Calculations on ordered Ge0.5Si0.5O2 (C2) (biaxially strained by -2.4% in the (001) plane) with rigid-ion Morse (force field) yield an energy difference ΔE with respect to the unstrained lattice of 5.601 meV atom⁻¹ and a ⟨σ∥⟩ (tension positive) of -1.732 GPa.
With RPBE, we obtain for Ag2NiPd (Pmmm) (remark: doubtful) a density of electronic states g(E) within roughly 0.2 eV on either side of the Fermi level of 0.978 states/eV per atom and a spin polarization near the Fermi level of -58.72 %.
With LDA, we obtain for Si2GeSn (P3m1) (+1.6% uniaxial strain along [11-20]) a theoretical bandgap of 0.00 eV.
Calculations on Sb3ScSeTe2 (R3m) (biaxially strained by -3% in the (10-10) plane) with PBE yield a unit-cell parameter c of 38.33 Å, a mass density of 6.150 g/cc, a mean nearest-neighbor separation of 2.919 Å, a smallest first-neighbour distance of antimony of 2.835 Å, a longest Sb–neighbour distance in the first coordination sphere of 3.329 Å and an out-of-plane strain normal to (10-10) of 3.696 %.
Calculations on CoCuW4 (R-3m) with PET-OMat-S (machine-learned potential) yield a formation energy of 0.88 eV per atom.
Calculations on CoN (F-43m) with PBEsol yield a theoretical bandgap of 0.00 eV.
Calculations on FeW (Cmmm) with PBEsol yield a volume of 13.4 Å^3/atom.
With PBEsol, we obtain for EuN2Sn (P3m1) ((0001)-plane biaxial strain: +1.6%, cell clamped out of plane) a net magnetic moment μ of 1.65 μB/atom.
With PBE0, we obtain for AsGa a theoretical lowest direct bandgap of 1.838 eV. Experiment gives AsGa (F-43m) a band gap of 1.42 eV (300 K, bulk).
With PBEsol, we obtain for CuO2Zn (P4/nmm) a volume of 12.6 Å^3/atom.
With PET-OMat-S (machine-learned potential), we obtain for Co3Ni4Ge4 (P3m1) a Voigt–Reuss–Hill shear modulus of 49.69 GPa, an E_VRH of 135.6 GPa, a single-crystal elastic constant C11 of 268.3 GPa, a single-crystal elastic constant C12 of 172.8 GPa, a single-crystal elastic constant C13 of 91.23 GPa and a single-crystal elastic constant C33 of 261.2 GPa.
With PET-OMat-S (machine-learned potential), we obtain for alpha-Si3N4 (P31c) (-3% biaxial strain in the (0001) plane) an energy difference ΔE with respect to the unstrained lattice of 28.65 meV atom⁻¹ and a ⟨σ∥⟩ (tension positive) of -14.60 GPa.
With r²SCAN, we obtain for BaCu2Se2 (I4/mmm) a K0 of 62 GPa.
With PBEsol, we obtain for 211 MAX phase AlCNb2 (biaxially strained by +2% in the (11-20) plane) an out-of-plane strain normal to (11-20) of -1.233 %.
With revTPSS, we obtain for BaSnPCl (R3m) a CBM effective mass of 0.49 m_0.
With MACE-MPA-0 (machine-learned potential), we obtain for AgBi2Cu (Immm) a volume of 24.5 Å^3/atom.
Calculations on SeTe5Zn6 (P3m1) (under uniaxial strain of -1% in the [1-100] direction) with PET-OMAD-S+D3(BJ) (machine-learned potential) yield an energy difference ΔE with respect to the unstrained lattice of 0.544 meV atom⁻¹ and a tension-positive uniaxial stress of -0.664 GPa.
With PBEsol, we obtain for ordered Cd0.5Zn0.5O (I4_1/amd) a mass density of 7.620 g/cc, a mean nearest-neighbor separation of 2.091 Å, a length of lattice vector a of 4.552 Å, a unit-cell parameter c of 8.824 Å and an avg. NN distance at the Cd site (6 neighbors) of 2.317 Å.
Calculations on Br3Cs2I3Nb2 (Amm2) (biaxially strained by -0.5% in the (001) plane) with LDA yield an energy difference ΔE with respect to the unstrained lattice of 0.218 meV atom⁻¹ and a ⟨σ∥⟩ (tension positive) of -0.216 GPa.
With optB86b-vdW, we obtain for AgZn (Pm-3m) (lattice fixed to that of MnZn) (remark: without LO-TO splitting) a highest-frequency Γ mode without LO–TO splitting of 236 1/cm.
Calculations on MnSe (I-4m2) (-3.6% biaxial strain in the (110) plane, other dimensions held) with SevenNet-0 (machine-learned potential) (remark: doubtful) yield a highest Γ-point phonon frequency of the simulation cell of 230.6 1/cm, an energy difference ΔE with respect to the unstrained lattice of 24.95 meV atom⁻¹ and a ⟨σ∥⟩ (tension positive) of -4.328 GPa.
Calculations on a free-standing 2D crystal of NbS4V (uniaxial strain of +2% parallel to the shortest primitive vector) with LDA (remark: doubtful) yield a work function φ of 6.16 eV.
With PET-OMAD-S (machine-learned potential), we obtain for O8Si3W (Cmmm) (remark: without LO-TO splitting) a highest-frequency Γ mode without LO–TO splitting of 874 1/cm.
With optB88-vdW, we obtain for S4TaW (P-6m2) a density of electronic states g(E) within roughly 0.2 eV on either side of the Fermi level of 0.397 states/eV per atom.
Calculations on SSeTi (P3m1) with PBE+D3(BJ) yield a formation energy of -1.27 eV per atom.
With PBEsol, we obtain for O6ReW (Pmma) (under uniaxial strain of +1% in the [100] direction) a length of lattice vector a of 5.387 Å, a unit-cell parameter b of 3.772 Å, a unit-cell parameter c of 10.60 Å, a mass density of 7.186 g/cc, a mean nearest-neighbor separation of 1.879 Å and a smallest first-neighbour distance of tungsten of 1.886 Å.
With Tersoff (force field), we obtain for 21R-CSi (R3m) a volume of 9.8 Å^3/atom. Measurements on CSi (P3m1) find a volume of 10.33 Å³/atom (diffraction).
Calculations on a free-standing 2D crystal of Bi3Ge2SbTe8 with PBEsol yield an EA of 4.23 eV.
Calculations on trigonal Te (P3121) (+0.75% uniaxial strain along [11-20]) with PBE+D3(BJ) yield an energy difference ΔE with respect to the unstrained lattice of 0.183 meV atom⁻¹ and a tension-positive uniaxial stress of 0.242 GPa.
Calculations on ordered Sn0.5Ge0.5Se (R-3m) ((0001)-plane biaxial strain: +1%, cell clamped out of plane) with r²SCAN yield an energy difference ΔE with respect to the unstrained lattice of 1.969 meV atom⁻¹ and a ⟨σ∥⟩ (tension positive) of 1.254 GPa.
Calculations on ordered Zr0.25Hf0.75Si (Pm) ((001)-plane biaxial strain: +2.4%, cell clamped out of plane) with PBEsol yield a density of electronic states g(E) within roughly 0.2 eV on either side of the Fermi level of 0.244 states/eV per atom.
Calculations on C15 CaNi2 (Fd-3m) with LDA yield a density of electronic states g(E) within roughly 0.2 eV on either side of the Fermi level of 0.919 states/eV per atom.